Computed values

r2SCAN, from the optical spectrum run on CuPb2 (P42/mnm, #136) finished: Drude plasma frequency = 6.73 eV
r2SCAN, from the optical spectrum run on Cu5HgSn2Te4Se4 (P-42m), wavelength: 633, thickness: 10 finished: Drude plasma frequency = 1.79 eV
r2SCAN, from the optical spectrum run on La3B15H2 (I4/mmm, #139) finished: Drude plasma frequency = 4.22 eV
r2SCAN+rVV10, from the optical spectrum run on ZrN (P63/mmc, #194) finished: Drude plasma frequency = 2.38 eV [experiment: ZrN (Fm-3m): plasma energy = 8.08 eV (film, Drude-Lorentz fit to a published dielectric function)]
r2SCAN, from the optical spectrum run on RaNbO3 (P63/mmc, #194) finished: Drude plasma frequency = 2.50 eV
r2SCAN, from the optical spectrum run on LiZrSe2 (Fd-3m, #227) finished: Drude plasma frequency = 3.26 eV
r2SCAN, from the optical spectrum run on Mo2C8O2NCl4 (Amm2, #38), wavelength: 633, thickness: 10 finished: Drude plasma frequency = 3.50 eV
r2SCAN, from the optical spectrum run on Nb2WTe3S6 (Pmc21, #26) finished: Drude plasma frequency = 2.81 eV
r2SCAN, from the optical spectrum run on NH4Ga3F9 (P63mc, #186) finished: Drude plasma frequency = 2.37 eV
r2SCAN, from the optical spectrum run on Sn2TaSe2 (Fmm2, #42) finished: Drude plasma frequency = 5.10 eV
r2SCAN, from the optical spectrum run on Tb8P2S7 (P-31m, #162) finished: Drude plasma frequency = 3.79 eV
r2SCAN+rVV10, from the optical spectrum run on Sc3Zr2N5 (I4/mmm, #139) finished: Drude plasma frequency = 5.79 eV
r2SCAN, from the optical spectrum run on Mg2Cu (Fddd) finished: Drude plasma frequency = 5.77 eV
PBEsol, from the optical spectrum run on Nb2Be17 (R-3m, #166), wavelength: 633, thickness: 10 finished: Drude plasma frequency = 4.32 eV
r2SCAN, from the optical spectrum run on Li4Bi3 (Immm, #71) finished: Drude plasma frequency = 6.58 eV
r2SCAN, from the optical spectrum run on Ga7N6 (P3m1, #156) finished: Drude plasma frequency = 2.52 eV
r2SCAN, from the optical spectrum run on Zr3C2Cl2 (P3m1, #156) finished: Drude plasma frequency = 1.99 eV
r2SCAN, from the optical spectrum run on YZrN2 (Fd-3m, #227) finished: Drude plasma frequency = 5.52 eV
r2SCAN, from the optical spectrum run on Na4AuO (Cmcm, #63) finished: Drude plasma frequency = 2.24 eV
r2SCAN, from the optical spectrum run on La5Sb3 (P63/mcm), wavelength: 555, thickness: 10 finished: Drude plasma frequency = 2.38 eV
r2SCAN, from the optical spectrum run on SrCa3Cd2 (P6/mmm, #191) finished: Drude plasma frequency = 3.30 eV
r2SCAN+D4, from the optical spectrum run on Sb5Te4 (P-3m1, #164) finished: Drude plasma frequency = 4.36 eV
r2SCAN, from the optical spectrum run on TiMoRe2 (I4/mmm, #139) finished: Drude plasma frequency = 4.63 eV
r2SCAN, from the optical spectrum run on shandite-type Pd3Pb2S2 finished: Drude plasma frequency = 1.77 eV